DFT results

Formula & Space group & Case & Theory & Remark & Result & observed \\
\hline
orthorhombic germanium selenide & - & 2D sheet, 1 layer & r²SCAN+rVV10 & - & CBM depth below vacuum 3.34 eV & GeSe (Pnma): electron affinity 4.27 eV (ionisation energy less the band gap) \\
PbCd$_4$S$_5$ & C2/m & V$_\text{S}^{0}$ defect (next to 6 Cd), 30-atom cell & LDA & - & calculated largest spacing between adjacent energy levels near the Fermi level 0.407 eV; calculated highest occupied to lowest unoccupied eigenvalue gap 0.407 eV & - \\
1T-NiTe2 & P-3m1 & (10-10) surface, 10.0 Å film & GGA-PBEsol & - & density of states within about 0.2 eV of the Fermi energy 0.545 states/eV per atom & - \\
TiTaSi4 & C2/m & (110) surface, 10.3 Å film & GGA-PBE & - & WF 3.66 eV & - \\
ordered Hf$_{0.5}$Zr$_{0.5}$Br$_{3.5}$Cl$_{0.5}$ & P1 & - & HSE06@PBE & - & calculated electronic band gap 4.20 eV & - \\
LiTiO$_2$ & I4$_1$/amd & (001) surface, 8.4 Å film & LDA & - & density of states within about 0.2 eV of the Fermi energy 0.257 states/eV per atom & - \\
TiSSe & - & V$_\text{Se}^{0}$ defect in a sheet, 36-atom cell & r²SCAN & doubtful & WF 5.39 eV & - \\
indium monosulfide (InS) & Pnnm & (010) surface, 5.3 Å film & PBE+D3 & doubtful: it includes the strain energy of another functional's geometry & surface energy 0.81 J m⁻² & - \\
Fe2O3 & R-3c & - & GGA-PBEsol & - & density of states within about 0.2 eV of the Fermi energy 0.799 states/eV per atom; spin polarisation near the Fermi level -97.95 %; maximum local spin moment 0.933 μB & ordered moment 4.6 μB (for Fe) \\
zirconium silicon selenide (ZrSiSe) & P4/nmm & - & MACE-MPA-0+D3(BJ) (machine-learned potential) & - & formation energy per atom -1.21 eV per atom & - \\
Sb4SeTe5 & P-1 & neutral Se-on-Sb antisite (next to 1 Se and 5 Te), 30-atom cell, from the pure elements & MACE-MPA-0 (machine-learned potential) & - & formation energy E$_f$ 0.92 eV & - \\
L21 TiCo$_2$Mn & - & (110) surface, 4.1 Å film & r²SCAN & doubtful & WF 4.31 eV & - \\
CoPd & Pmmn & (100) surface, 7.9 Å film & r²SCAN & doubtful: it includes the strain energy of another functional's geometry & surface energy 1.79 J m⁻² & - \\
Au$_5$CuSn$_6$ & C2/m & Ag$_\text{Au}$ defect (site 1 of 3), 1 in 15 & GGA-PBEsol & - & unit cell dimension a 13.15 Å; b 4.315 Å; cell length c 9.201 Å; avg. dopant–NN distance (8 neighbors) 2.820 Å; atomic volume change ΔΩ/Ω$_0$ 0.008 % & - \\
La$_2$ScInO$_6$ & P2$_1$/c & - & MACE-MPA-0 (machine-learned potential) & - & lowest zone-centre optic mode frequency (negative when imaginary) 82.57 1/cm & - \\
ordered W$_{0.5}$Mo$_{0.5}$ & Cmmm & (010) surface, 11.1 Å film & PW91 & - & density of states within about 0.2 eV of the Fermi energy 0.784 states/eV per atom & - \\
3C-silicon carbide & - & - & r²SCAN & - & mean atomic volume 10.4 A^3/atom & volume 10.35 Å³/atom (diffraction) \\
rutile magnesium fluoride & P4$_2$/mnm & (101) surface, 10.3 Å film & HSE06@PBE & - & calculated minimum direct band gap 8.368 eV & bulk MgF2 (P42/mnm): optical gap 11.8 eV (single crystal) \\
zircon-type BNbO$_4$ & - & (110) surface, 4.4 Å film & GGA-PBEsol & - & ionization energy 7.72 eV & - \\
ordered GaTe$_{0.5}$Se$_{0.5}$ & P3m1 & 2D sheet, 3 layers & PBE+D3(BJ) & - & average nearest-neighbor distance 2.518 Å; thickness d from the bottommost to the topmost atom 21.14 Å; mean spacing of neighbouring layers 8.116 Å & - \\
copper (Cu) & Fm-3m & V$_\text{Cu}^{0}$ defect, 27-atom cell & GGA-PBEsol & - & average outward displacement of the defect's nearest neighbors -0.025 Å; greatest distance moved by any host atom 0.025 Å & - \\
wurtzite MgO & P63mc & neutral O interstitial, 36-atom cell & GGA-PBEsol & - & greatest distance moved by any host atom 0.716 Å & - \\
Cd$_2$ZnTe$_3$ & Cmc2$_1$ & - & RPBE & - & orientationally averaged effective hole mass (harmonic average) 0.223 m0 & - \\
GeSiO4 & Cmmm & (010) surface, 9.2 Å film & PBE+D3(BJ) & - & ionization energy 7.50 eV & - \\
ordered In$_{0.5}$Ga$_{0.5}$Sb & P3m1 & - & PET-OMat-S (machine-learned potential) & - & bulk elastic modulus 39 GPa & - \\
ordered GeS$_{0.2}$Se$_{0.4}$Te$_{0.4}$ & Cm & (010) surface, 8.0 Å film & HSE & - & CBM depth below vacuum 4.09 eV & - \\
LaYTa$_2$O$_8$ & P2 & Cl$_\text{O}$ defect (site 1 of 4), 6.25% Cl & vdW-DF-C09 & - & cell spin magnetic moment 1 μB; maximum local spin moment 0.567 μB & - \\
hexagonal niobium disilicide & - & (0001) surface, 4.4 Å film & GGA-PBE & - & WF 4.13 eV & NbSi2 (P6222): work function 4.2 eV \\
Cr$_3$NiSb$_4$ & P-3m1 & (10-10) surface, 6.8 Å film & GGA-PBEsol & - & net magnetization 1.18 μ_B/atom & - \\
1T-palladium ditelluride & - & H$_\text{i}^{0}$ defect, 27-atom cell, Pd-rich & SevenNet-l3i5 (machine-learned potential) & - & formation energy E$_f$ 0.68 eV & - \\
NiAg & P-6m2 & (11-20) surface, 6.7 Å film & r²SCAN & - & surface energy 1.14 J m⁻² & - \\
Sn$_3$GeHfSiN$_8$ & Pm & - & GGA-PBE & - & mean atomic volume 15.2 A^3/atom & - \\